Computed values

trigonal Mg4SSeTe2 (P3m1) | MACE-MPA-0 (machine-learned potential) | C44 12.77 GPa | Hill-averaged Poisson ratio 0.348 | longitudinal sound speed in the polycrystalline material 4.434 km s⁻¹ | v<sub>t</sub> (polycrystal) 2.139 km s⁻¹ | Debye temperature from elastic constants 231.2 K
AuIn (P4/mmm), started as Cmmm | PET-OMat-S (machine-learned potential) | C44 0.82 GPa | relative energy E<sub>rel</sub> (reference: P4/mmm structure) 0.69 meV atom⁻¹ | Hill-averaged Poisson ratio 0.470 | longitudinal sound speed in the polycrystalline material 2.401 km s⁻¹ | v<sub>t</sub> (polycrystal) 0.574 km s⁻¹ | Debye temperature from elastic constants 70.33 K
LaTaO<sub>2</sub>Te<sub>2</sub> (R-3m, No. 166) | SevenNet-l3i5 (machine-learned potential) | C44 26.36 GPa | Hill-averaged Poisson ratio 0.381 | longitudinal sound speed in the polycrystalline material 4.308 km s⁻¹ | v<sub>t</sub> (polycrystal) 1.891 km s⁻¹ | Debye temperature from elastic constants 231.2 K
Y<sub>2</sub>RhZn (P4/mmm, No. 123) | PBE | C44 31.21 GPa | Hill-averaged Poisson ratio 0.331 | longitudinal sound speed in the polycrystalline material 4.223 km s⁻¹ | v<sub>t</sub> (polycrystal) 2.125 km s⁻¹ | Debye temperature from elastic constants 255.0 K
Cs2GeBrI5 (I4mm) | LDA | C44 10.68 GPa
In2PAs (R3m) | PET-MAD-S 1.6 (machine-learned potential) | C44 23.04 GPa | Hill-averaged Poisson ratio 0.309 | Vickers hardness (empirical model) 3.986 GPa | longitudinal sound speed in the polycrystalline material 4.303 km s⁻¹ | v<sub>t</sub> (polycrystal) 2.264 km s⁻¹ | Debye temperature from elastic constants 251.1 K
LiAgIn<sub>2</sub>Te<sub>4</sub> (I-4, No. 82) | PET-OMat-S (machine-learned potential) | C44 14.39 GPa
Co (Fm-3m) | PBEsol | C44 162.7 GPa | largest local magnetic moment (spin contribution) 1.612 μB | v<sub>t</sub> (polycrystal) 3.474 km s⁻¹ | Debye temperature from elastic constants 529.3 K [expt.: C44 = 92 GPa (298 K), Debye temperature = 410 K (cubic); Co (P63/mmc): transverse speed of sound = 3000 m/s; Co (cubic close-packed (fcc), nanocrystalline, Fm-3m): ordered moment = 1.8 μB (film, 21.6 nm, for Co, 300 K, SQUID magnetometry)]
HfSi<sub>5</sub>C<sub>6</sub> (R3, No. 146) | PET-OMAD-S (machine-learned potential) | C44 124.2 GPa | Hill-averaged Poisson ratio 0.240 | longitudinal sound speed in the polycrystalline material 8.575 km s⁻¹ | v<sub>t</sub> (polycrystal) 5.013 km s⁻¹ | Debye temperature from elastic constants 741.0 K
Si<sub>3</sub>P<sub>4</sub> (P6<sub>3</sub>/m, No. 176) | PET-OMat-S (machine-learned potential) | C44 33.90 GPa | Hill-averaged Poisson ratio 0.321 | longitudinal sound speed in the polycrystalline material 7.184 km s⁻¹ | v<sub>t</sub> (polycrystal) 3.686 km s⁻¹ | Debye temperature from elastic constants 440.1 K
Mn<sub>2</sub>SnTiO<sub>6</sub> (R3, No. 146) | SevenNet-0 (machine-learned potential) | C44 35.35 GPa | Hill-averaged Poisson ratio 0.357 | longitudinal sound speed in the polycrystalline material 6.182 km s⁻¹ | v<sub>t</sub> (polycrystal) 2.914 km s⁻¹ | Debye temperature from elastic constants 427.3 K
Mg<sub>4</sub>CdZnO<sub>6</sub> (P-3m1, No. 164) | PET-OMat-S (machine-learned potential) | C44 57.37 GPa